Task: estimate the DFT (r2SCAN) result for ordered MnGa0.5Al0.5Ge (P4mm).
Answer: density of states at the Fermi level 0.306 states/eV per atom, degree of spin polarisation around EF 42.96 % and maximum atom-resolved spin moment 2.517 μ_B

Task: estimate the PBEsol+D3(BJ) result for zinc silicon nitride (ZnSiN2) (P-6m2).
Answer: density of states at the Fermi level 0.257 states/eV per atom and mean carrier speed at the Fermi energy 5.474 10⁵ m/s

Task: estimate the DFT-PBE result for 4H-copper (+1.5% [11-20] uniaxial strain).
Answer: density of states at the Fermi level 0.302 states/eV per atom and mean carrier speed at the Fermi energy 9.866 10⁵ m/s

Task: estimate the DFT-PBEsol result for a 2D slab of GeInSbTe4.
Answer: density of states at the Fermi level 0.306 states/eV per atom

Q: What does PBE+D3(BJ) give for monoclinic NbTe2 (C2/m) (at 1.5 GPa)?
A: The density of states at the Fermi level is 0.403 states/eV per atom.

Q: What does RPBE give for PbRuO3 (Pm-3m) (pressure: 2.5 GPa)?
A: The density of states at the Fermi level is 0.468 states/eV per atom, the degree of spin polarisation around EF is -11.51 % and the maximum atom-resolved spin moment is 1.179 μ_B.

Task: estimate the DFT (r2SCAN) result for WC-type vanadium nitride (pressure: 9 GPa).
Answer: density of states at the Fermi level 0.084 states/eV per atom

Task: estimate the DFT (LDA) result for InH3 (P-3m1) (at 12 GPa).
Answer: density of states at the Fermi level 0.173 states/eV per atom and mean carrier speed at the Fermi energy 8.287 10⁵ m/s

Task: estimate the DFT-PBE result for VReTe4 (P-6m2) (pressure: 3 GPa) (remark: doubtful).
Answer: density of states at the Fermi level 0.668 states/eV per atom

Q: What does DFT (LDA) give for rhenium ditelluride (ReTe2) (P-3m1)?
A: The density of states at the Fermi level is 0.831 states/eV per atom, the mean carrier speed at the Fermi energy is 2.974 10⁵ m/s, the degree of spin polarisation around EF is 33.92 %, the maximum atom-resolved spin moment is 0.784 μ_B and the relative energy vs. the R3m polymorph is 122.0 meV per atom.

Q: What does DFT (r2SCAN) give for ordered PtGe0.25Si0.75 (Pm) (pressure: 16 GPa)?
A: The density of states at the Fermi level is 0.206 states/eV per atom.

Experiment gives NbN (Fm-3m) a shear modulus of 165 GPa (Voigt average of elastic constants measured by neutron scattering), a Young's modulus of 400 GPa (sound velocity), a C11 of 608 GPa (295 K, neutron scattering), a C12 of 134 GPa (295 K, neutron scattering) and a C44 of 117 GPa (295 K, neutron scattering).
Q: What does DFT-PBE give for niobium nitride (NbN) (Fm-3m)?
A: The density of states at the Fermi level is 0.490 states/eV per atom, the GH is 134.5 GPa, the isotropic Young's modulus in the Voigt–Reuss–Hill (VRH) scheme is 352.4 GPa, the C11 is 654.3 GPa, the C12 is 135.7 GPa and the C44 is 83.87 GPa.

Task: estimate the DFT (r2SCAN) result for indium monosulfide (InS) (P6_3mc) (remark: doubtful).
Answer: density of states at the Fermi level 0.335 states/eV per atom

Measurements on YB6 (Pm-3m) find a Young's modulus of 383 GPa.
Q: What does DFT-PBE give for YB6 (Pm-3m)?
A: The density of states at the Fermi level is 0.120 states/eV per atom, the GH is 79.55 GPa, the isotropic Young's modulus in the Voigt–Reuss–Hill (VRH) scheme is 206.8 GPa, the C11 is 456.3 GPa, the C12 is 30.63 GPa and the C44 is 35.20 GPa.

Task: estimate the AM05 result for CoNi3Ge4 (R3).
Answer: density of states at the Fermi level 0.588 states/eV per atom

Task: estimate the DFT (LDA) result for ZrWC2 (P4/mmm).
Answer: density of states at the Fermi level 0.355 states/eV per atom and mean carrier speed at the Fermi energy 7.550 10⁵ m/s

Task: estimate the DFT-PBEsol result for zinc-blende Sn0.5Ge0.5 (pressure: 4.5 GPa).
Answer: density of states at the Fermi level 0.011 states/eV per atom

Task: estimate the DFT (r2SCAN) result for Sr2ZrVO6 (P4/mmm).
Answer: density of states at the Fermi level 0.200 states/eV per atom, degree of spin polarisation around EF 100 % and maximum atom-resolved spin moment 0.810 μ_B

Q: What does r2SCAN+D3(BJ)-ATM+SOC give for ZrTaNbVC4 (R3m) (+3% equibiaxial strain in (0001))?
A: The density of states at the Fermi level is 0.443 states/eV per atom.

Q: What does DFT-PBEsol give for Ti3Ag (Pm-3m)?
A: The density of states at the Fermi level is 2.206 states/eV per atom and the mean carrier speed at the Fermi energy is 1.521 10⁵ m/s.

Q: What does DFT-PBE give for Mn6AuGaC2 (P4/mmm) ((100) in-plane biaxial strain of +1%, no out-of-plane cell relaxation)?
A: The density of states at the Fermi level is 0.613 states/eV per atom, the degree of spin polarisation around EF is -55.55 %, the maximum atom-resolved spin moment is 2.730 μ_B, the strain energy is 2.977 meV per atom and the mean biaxial stress (tension positive) is 3.908 GPa.

Task: estimate the RPBE result for Al2PBi (R3m) (on the lattice of Al2PSb).
Answer: density of states at the Fermi level 0.029 states/eV per atom

Q: What does DFT-PBE give for SrZr3O6 (P4/mmm)?
A: The density of states at the Fermi level is 0.567 states/eV per atom.

Task: estimate the DFT-PBE result for SnReS3Se (P3m1).
Answer: density of states at the Fermi level 0.405 states/eV per atom, degree of spin polarisation around EF 66.16 % and maximum atom-resolved spin moment 0.812 μ_B

Task: estimate the DFT (r2SCAN) result for B2NSb (P3m1).
Answer: density of states at the Fermi level 0.205 states/eV per atom and mean carrier speed at the Fermi energy 3.699 10⁵ m/s

Task: estimate the DFT (LDA) result for CoSb6Se2 (P-62m) (fixed CoSb6Te2 cell).
Answer: density of states at the Fermi level 0.629 states/eV per atom

Q: What does DFT-PBEsol give for V2CO (R-3m) (-1% equibiaxial strain in (0001))?
A: The density of states at the Fermi level is 0.512 states/eV per atom, the mean carrier speed at the Fermi energy is 4.308 10⁵ m/s, the strain energy is 3.118 meV per atom and the mean biaxial stress (tension positive) is -5.264 GPa.

Q: What does rVV10 give for Sc2Pb2CP2 (P-6m2)?
A: The density of states at the Fermi level is 0.356 states/eV per atom.

Task: estimate the DFT-PBEsol result for ScBP2 (P3m1).
Answer: density of states at the Fermi level 0.612 states/eV per atom and mean carrier speed at the Fermi energy 2.585 10⁵ m/s

Q: What does optB88-vdW give for TaWCN (P3m1)?
A: The density of states at the Fermi level is 0.192 states/eV per atom.

Task: estimate the DFT (LDA) result for CoNiGeSi (P2_1) ((100) in-plane biaxial strain of -1.5%, no out-of-plane cell relaxation).
Answer: density of states at the Fermi level 0.430 states/eV per atom, strain energy 7.555 meV per atom and mean biaxial stress (tension positive) -7.544 GPa

Task: estimate the DFT-PBE result for ordered W0.5Mo0.5O2 (Cmmm).
Answer: density of states at the Fermi level 0.301 states/eV per atom